DFT results

Task: estimate the vdW-DF3-opt2 result for gold(III) chloride in P2₁/c.
Answer: average volume per atom 25.7 Å3/atom
Measurements on it find a volume of 26.81 Å³/atom (diffraction).

Task: estimate the vdW-DF3-opt2 result for Mg2GeSe4 in Pnma.
Answer: lattice constant a 13.476 Å, lattice parameter b 7.845 Å and c-axis length 6.349 Å

Task: estimate the optB86b-vdW result for columbite-type nickel niobate.
Answer: lattice constant a 13.991 Å, lattice parameter b 5.685 Å and c-axis length 5.024 Å
In experiments on it, a = 14.032, b = 5.687, c = 5.033 Å (diffraction, on the paper's own axes).

Task: estimate the PBE0 result for Mg2Pb in Fm-3m.
Answer: calculated minimum direct energy gap 1.16 eV

Q: What does HSE06+D3 give for neodymium aluminate perovskite in R-3c (remark: 4f levels left out)?
A: The calculated energy gap is 5.81 eV.

Q: What does MS2 give for sulvanite Cu₃VS₄ in P-43m?
A: The average volume per atom is 19.3 Å3/atom.
In experiments on Cu3VS4 (P-43m), the volume is 19.59 Å³/atom (diffraction).

Q: What does HSE06+D3 give for Cu₂MgSiS₄ in Pmn2₁?
A: The lattice constant a is 7.469 Å, the lattice parameter b is 6.358 Å and the c-axis length is 6.120 Å.
As measured, it has a = 7.563, b = 6.448, c = 6.179 Å (293 K, diffraction, on the paper's own axes).

Q: What does BLYP give for V2CAs in P63/mmc?
A: The net magnetization is 0.00 μB/atom.